First-principles data

Within GGA-PBEsol, substitutional Al on the Zn site in orthorhombic CdZnSSe in Pmm2 (+0.75% biaxial strain in the (100) plane ({100} in the parent tetragonal cell), 1/8 doping) is found to have a computed widest gap near the Fermi level of 0.849 eV and a computed gap between filled and empty levels of 0.000 eV. Experimentally, Cd0.5Zn0.5S0.5Se0.5 (wurtzite, P63mc) has a band gap of 2.43 eV (film, 300 K, optical transmission).